GGA-PBEsol gives ZrTiPt<sub>2</sub>Si<sub>2</sub> in R3m a lowest optical phonon at the zone centre (negative if imaginary) of 87.63 cm⁻¹.
optB88-vdW predicts that SrCaCo<sub>2</sub>In<sub>8</sub> in Pmm2 (remark: doubtful: it includes the strain energy of another functional's geometry) has a formation energy of -0.20 eV/atom.
GGA-PBEsol gives HfTiAu<sub>2</sub> in C2/m (+1.2% uniaxial strain along [100]) a density of states within about 0.2 eV of the Fermi level of 0.779 states/eV per atom, a spin polarisation near the Fermi level of 16.59 %, a largest spin moment on one atom of 0.850 μB, an energy relative to the unstrained cell of 0.401 meV/atom and a uniaxial stress, positive in tension of 0.781 GPa.
MACE-MPA-0 (machine-learned potential) predicts that BaIrRhO6 in P312 has a volume of 15.8 Å³/atom.
PET-OMat-S (machine-learned potential) predicts that VMoP<sub>2</sub> in P6<sub>3</sub>/mmc has a bulk modulus of 184 GPa.
GGA-PBEsol gives BC8 Si (-1.5% uniaxial strain along [110]) an energy relative to the unstrained cell of 2.050 meV/atom and a uniaxial stress, positive in tension of -2.415 GPa.
PBEsol+U gives anti-ThCr2Si2-type Gd<sub>2</sub>BiO<sub>2</sub> (+4.5% shear strain between [100] and [001]) a net magnetic moment of 2.80 μB/atom.
r2SCAN meta-GGA gives YZn2AlGa in Pma2 a formation energy of -0.47 eV/atom.
LAK gives Mg<sub>5</sub>HgS<sub>4</sub>Se<sub>2</sub> in P3m1 (-1.5% biaxial strain in the (11-20) plane) a mean electron effective mass of 0.29 m_e.
PET-OMat-S (machine-learned potential) predicts that Sr<sub>2</sub>Co<sub>3</sub>O<sub>5</sub> in Cmmm has a bulk modulus of 93 GPa.
r2SCAN meta-GGA gives In<sub>2</sub>Ga<sub>4</sub>PSb<sub>5</sub> in Cm (on the lattice of In2Al4PSb5) a mean distance to the nearest neighbour of 2.601 Å and a mean distance from the Ga site to its 4 nearest neighbours of 2.658 Å.
rVV10 predicts that C5H5NO in P41212 (at 2 GPa) has a volume of 8.2 Å³/atom. When C5H5NO (P41212) at ambient pressure is measured, the volume is 8.82 Å³/atom (295 K, diffraction).
TPSS predicts that Cu3Au-type TiPt<sub>3</sub> (+0.5% uniaxial strain along [001]) has a volume of 15.1 Å³/atom. As measured, unstrained TiPt3 (Pm-3m) has a volume of 14.80 Å³/atom (diffraction).
GGA-PBEsol gives RbGaHf2O6 in P4/mmm a static dielectric constant of 23.7.
HSE06 hybrid DFT gives CrCoPt<sub>2</sub> in P4/mmm (+3% biaxial strain in the (001) plane) (remark: doubtful: the cells may be in different spin or electronic states, so their differences needn't come from the stated change) a volume of 14.7 Å³/atom. In the lab, unstrained CrCoPt2 (P4/mmm) shows a volume of 13.66 Å³/atom (diffraction).
GFN1-xTB (tight binding) gives Al<sub>2</sub>PAs in R3m (-2.4% biaxial strain in the (10-10) plane) an energy relative to the unstrained cell of 10.08 meV/atom and a mean in-plane stress, positive in tension of -3.201 GPa.
HSE06 hybrid DFT gives Sc<sub>4</sub>Si<sub>3</sub>GeO<sub>14</sub> in R-3m an onset of strong absorption (10 per μm) of 6.549 eV, a reflectance at 589 nm of 9.956 %, a refractive index at 589 nm of 1.922, an extinction coefficient at 589 nm of 0.000, a refractive index at 193 nm of 2.440 and an extinction coefficient at 193 nm of 0.110.
r2SCAN meta-GGA gives Mg<sub>3</sub>Hg<sub>3</sub>Se<sub>4</sub>Te<sub>2</sub> in P3m1 (at 3 GPa) a lattice constant a of 4.324 Å, a lattice constant c of 21.00 Å, a density of 6.083 g/cm³, a mean distance to the nearest neighbour of 2.599 Å, a shortest distance from Mg to its first shell of neighbours of 2.523 Å and a longest distance from Mg to its first shell of neighbours of 2.743 Å.
GGA-PBEsol predicts that Ba<sub>3</sub>SiS<sub>4</sub>O in R3m (at 2 GPa) has a volume of 26.2 Å³/atom.
r2SCAN meta-GGA gives W in Fd-3m (+1.5% biaxial strain in the (001) plane) a density of 18.29 g/cm³, a mean distance to the nearest neighbour of 2.727 Å, a shortest distance from W to its first shell of neighbours of 2.590 Å, a longest distance from W to its first shell of neighbours of 3.193 Å and a strain normal to the (001) plane of -2.427 %. In the lab, unstrained W (cubic, Im-3m) shows a density of 19.3 g/cm³.
GGA-PBEsol predicts that BaAu<sub>2</sub> in P6/mmm has a density of 10.82 g/cm³, a lattice constant a of 4.772 Å and a lattice constant c of 4.132 Å. As measured, it has a = 4.804, c = 4.119 Å (diffraction).
MACE-MPA-0 (machine-learned potential) gives Bi<sub>2</sub>Sb<sub>2</sub>Se<sub>3</sub>Te<sub>3</sub> in Pm a lowest optical phonon at the zone centre (negative if imaginary) of 24.75 cm⁻¹.
r2SCAN meta-GGA gives Ge<sub>2</sub>SnSSe<sub>2</sub> in Imm2 a formation energy of -0.23 eV/atom.
HSE06 hybrid DFT predicts that RaSiCl<sub>6</sub> in R-3 has a volume of 25.8 Å³/atom.